* cubic Y₂CdSe₄ in Fd3̄m, under 1 GPa pressure: PET-OMat-S (machine-learned potential) volume per atom 29 Å3/atom
* Fe2Ga3Al3 in P2/m, +0.5% biaxial strain in the (001) plane: DFT-PBE volume per atom 16 Å3/atom
* rhombohedral SrSnS₃ in R3m, under 6 GPa pressure: rev-vdW-DF2 volume per atom 22 Å3/atom
* BaPt5 in P6/mmm, +0.75% biaxial strain in the (0001) plane: DFT (r2SCAN) volume per atom 20 Å3/atom
* GeSiN2O in Cm, +3% uniaxial strain along [010]: MACE-MPA-0 (machine-learned potential) volume per atom 13 Å3/atom
* rhombohedral TiWC₂ in R3̄m: AM05 volume per atom 10 Å3/atom
* LiTaO3 in R-3c: MACE-MPA-0 (machine-learned potential) volume per atom 11 Å3/atom [expt.: LiTaO3 (R3c): volume = 10.57 Å³/atom (293 K, diffraction)]
* Bi-I, under 4.5 GPa pressure: DFT-PBE volume per atom 33 Å3/atom [expt.: Bi (R-3m) at ambient pressure: volume = 35.38 Å³/atom (diffraction)]
* monoclinic Mg₅CdO₆ in C2/m, biaxial ε_∥ = +1.5%, (001) plane: PET-MAD-S 1.6 (machine-learned potential) volume per atom 10 Å3/atom
* tetragonal ordered Cs₀.₅Rb₀.₅F in P4/mmm: DFT-PBEsol volume per atom 24 Å3/atom
* orthorhombic Sb₂Se₃ in Pnma, biaxial ε_∥ = -2%, (100) plane: PBE+D3(BJ) volume per atom 26 Å3/atom [expt.: unstrained Sb2Se3 (Pnma): volume = 26.92 Å³/atom (diffraction)]
* tetragonal YBi₂O₄Cl in P4/mmm: MACE-MPA-0 (machine-learned potential) volume per atom 17 Å3/atom [expt.: volume = 16.46 Å³/atom (diffraction)]
* Sr2TiNbO6 in I4/m, -3% biaxial strain in the (001) plane: MACE-MPA-0 (machine-learned potential) volume per atom 12 Å3/atom
* CsCl-type ThSb: PET-OMat-S (machine-learned potential) volume per atom 29 Å3/atom [expt.: ThSb (Fm-3m): volume = 31.52 Å³/atom (diffraction)]
* orthorhombic Cs₂MnS₂ in Ibam, uniaxial strain ∥ [001]: -2%: DFT-PBE volume per atom 34 Å3/atom [expt.: unstrained Cs2MnS2 (Ibam): volume = 33.54 Å³/atom (diffraction)]
* tetragonal TiTaC₂ in P4/mmm: optB86b-vdW volume per atom 11 Å3/atom
* monoclinic MnCo₂TiF₁₀ in P2₁/c: PBE+U volume per atom 14 Å3/atom
* GaBP2 in R3m: DFT (r2SCAN) volume per atom 16 Å3/atom
* rhombohedral ordered GaP₀.₂₅As₀.₇₅ in R3m: GFN1-xTB (tight binding) volume per atom 24 Å3/atom
* perovskite KNiF₃: PET-OMat-S (machine-learned potential) volume per atom 13 Å3/atom
* rhombohedral VNb₃N₄ in R3̄m, under 15 GPa pressure: PET-OMat-S (machine-learned potential) volume per atom 10 Å3/atom
* tetragonal CaZrO₂I₂ in P4mm, under 2 GPa pressure: DFT (LDA) volume per atom 20 Å3/atom
* CaMnSO2 in P4/mmm: PET-OMat-S (machine-learned potential) volume per atom 15 Å3/atom
* SnRuAs2 in R3m, at 1 GPa: TPSS volume per atom 24 Å3/atom
* trigonal SnO₂ in P3₂21: PBE+U volume per atom 18 Å3/atom [expt.: SnO2 (P42/mnm): volume = 11.92 Å³/atom (diffraction)]
* rhombohedral ordered RbBa₁.₅Sr₁.₅ in R3m: DFT-PBE volume per atom 65 Å3/atom
* tetragonal Sr₂HfRuO₆ in I4/m: MACE-MPA-0 (machine-learned potential) volume per atom 13 Å3/atom
* cubic NdFeO₃ in Pm3̄m: PET-OMat-S (machine-learned potential) (remark: not the ground state) volume per atom 12 Å3/atom [expt.: NdFeO3 (Pnma): volume = 11.82 Å³/atom (293 K, diffraction)]
* cubic LiZnAuSn in F4̄3m, under 3 GPa pressure: DFT (r2SCAN) volume per atom 17 Å3/atom
* trigonal CoCl₂ in P3̄m1: rev-vdW-DF2 volume per atom 20 Å3/atom [expt.: CoCl2 (R-3m): volume = 21.09 Å³/atom (diffraction)]
* tetragonal TiSi₅N₈ in I4̄, under 6 GPa pressure: DFT (LDA) volume per atom 10 Å3/atom
* orthorhombic ordered Sc₀.₅In₀.₂₅Ga₀.₂₅N in Pmmm: DFT (LDA) volume per atom 11 Å3/atom